crystal, space group, case, lab value, theory, result
CuSb3Zr2, "P-4m2, no. 115", -, -, optB88-vdW, formation energy from the elements -0.47 eV atom⁻¹
polonium dioxide (PoO2), "Fm-3m, no. 225", +3% biaxial strain in the (001) plane, unstrained PoO2 (Fm-3m): volume 14.93 Å³/atom (diffraction), HSE06, average volume per atom 13.9 Å^3/atom
Bi2OS2, "P4/nmm, no. 129", +2% biaxial strain in the (001) plane, "unstrained Bi2OS2 (tetragonal layered, CeOBiS2 type, P4/nmm): band gap 0.99 eV (powder, diffuse reflectance)", HSE06+D3, theoretical minimum direct band gap 1.290 eV; strain energy 9.728 meV atom⁻¹; direction-averaged in-plane stress σip (positive for tension) 3.694 GPa
AlCW2, "P63/mmc, no. 194", "-2.25% biaxial strain in the (10-10) plane, other dimensions held", -, PET-MAD-S 1.6 (machine-learned potential), lowest zone-centre optic mode frequency (negative when imaginary) 61.35 cm⁻¹
GaNaTe2, "I-42d, no. 122", -, -, HSE06, average volume per atom 34.2 Å^3/atom
Cu2Ga2ScY, "P-3m1, no. 164", at 9 GPa, -, PBEsol, density of states within about 0.2 eV of the Fermi energy 0.497 states/eV per atom
AlBGa3P5, "Imm2, no. 44", -, -, PET-MAD-S 1.6 (machine-learned potential), average volume per atom 18.4 Å^3/atom
HfS2Te2V, "P-6m2, no. 187", on the lattice of HfMoS2Te2, -, r2SCAN+rVV10, lowest zone-centre optic mode frequency (negative when imaginary) 20.60 cm⁻¹